HSE06 gives LiReO4 (space group Cmcm) a computed band gap of 5.37 eV.
r2SCAN0 gives BeCl2 (space group I-43m) a computed band gap of 9.22 eV.
HSE06 gives Lu2AuS2F3 (space group R-3m) a magnetic moment of 0.00 μB per atom.
r²SCAN predicts that Pt5Cu4Sb (space group P-1) has a volume of 14.5 Å³ per atom.
HSE06 predicts that SrHfF6 (space group Fm-3m) has a formation energy of -4.05 eV per atom.
a fit to the RPA's screening (on r2SCAN's bands) predicts that Na2TeI6 (space group R-3) has an inverse range of the screening of 1.10 Å⁻¹.
r²SCAN gives Na3Fe2O4 (space group C2/c) a largest atomic moment of 3.35 μB, a magnetisation of 0.00 T and a lead of parallel spins over the best other order of -160.8 meV per magnetic atom.
PBE+U gives LiMgVF7 (space group C2) a density of 3.06 g/cm³.
In the lab, TlCl (Pm-3m) shows a formation enthalpy of -204.1 kJ/mol, or -1.058 eV/atom (298 K). r²SCAN gives TlCl (space group Cmcm) a formation energy of -1.18 eV per atom.
r2SCAN+rVV10 predicts that ThScSb (space group P4/nmm) has a bulk modulus of 87 GPa.
r²SCAN gives Cs2KTiF6 (space group I4/mmm) (remark: the magnetic order is undecided) a magnetic moment of 0.10 μB per atom.
r2SCAN+rVV10 gives ThNTe (space group P4/nmm) a density of 9.26 g/cm³, an energy above competing phases of 165 meV/atom, a cohesive energy of 6.15 eV/atom and a states at Fermi level of 0.49 per eV per atom.
PBE gives Gd5Mn2O12 (space group C2/m) a lead of parallel spins over the best other order of -3 meV per magnetic atom.
PBE gives Mn3Fe3Si2P (space group P-62m) a magnetic moment of 1.42 μB per atom.
GW (G0W0 from r2SCAN) predicts that Rb5Lu(O2)4 (space group I-4) (start: r²SCAN) has a computed band gap of 5.46 eV.
r²SCAN gives RbKPbO3 (space group C2/c) a volume of 19.8 Å³ per atom.
PBE predicts that CsGeF5 (space group P63/m) has a magnetic moment of 0.00 μB per atom.
r2SCAN+U+rVV10 predicts that Na2Mn3Cl8 (space group R-3m) has a density of 2.67 g/cm³ and an energy above competing phases of 4 meV/atom.
HSE06 gives K2SO4 (space group P-3m1) a computed band gap of 7.10 eV.
r²SCAN predicts that C14 MoBe2 has a computed band gap of 0.00 eV.
scattering in proportion to the density of states in r2SCAN with spin-orbit coupling gives SrB2C6 (space group P6/mmm) (temperature: 300, doping: 20) a Seebeck coefficient with 10²⁰ electrons per cm³ at 300 K, with scattering in proportion to the density of states of 6 μV/K and a Seebeck coefficient with 10²⁰ holes per cm³ at 300 K, with scattering in proportion to the density of states of 5 μV/K.
r2SCAN+U gives FeAl(PO4)2 (space group C2) a largest atomic moment of 3.86 μB, a magnetisation of 0.00 T and a lead of parallel spins over the best other order of -6 meV per magnetic atom.
r²SCAN gives LaPtSn (space group P63/mmc) a magnetic moment of 0.00 μB per atom.
r2SCAN+U predicts that NaLiFe2O4 (space group Imma) (remark: the magnetic order is undecided) has a largest atomic moment of 4.02 μB, a magnetisation of 1.48 T and a lead of parallel spins over the best other order of 0.0 meV per magnetic atom.
As measured, RbFeCl3 (P63/mmc) has an ordered moment of 2 μB (for Fe, 1.6 K, neutron powder diffraction). r²SCAN predicts that RbFeCl3 (space group I4132) has a largest atomic moment of 3.53 μB and a magnetisation of 0.00 T.
r²SCAN gives La13Ni2Zn4 (space group Immm) a formation energy of -0.14 eV per atom.
RPBE against the same structure gives YPtAl (space group P-62m) (compare: structure) an energy in RPBE above the lower structure in its try's report of 27 meV per atom.
PBEsol gives MnFe4Al3 (space group P4/mmm) a volume of 11.1 Å³ per atom.
In experiments on Be3P2 (Ia-3), the density is 2.25 g/cm³ (α). r2SCAN+rVV10 gives Be3P2 (space group Ia-3) a density of 2.24 g/cm³, an energy above competing phases of 28 meV/atom and a cohesive energy of 4.05 eV/atom.
HSE06 gives Pb2MgO2Cl2 (space group I4/mmm) a computed band gap of 3.03 eV.
r2SCAN0 gives BaClF (space group P63/mmc) a formation energy of -3.65 eV per atom.
r2SCANh predicts that ordered In0.5Ga0.5Te (space group C2/m) has a volume of 34.5 Å³ per atom.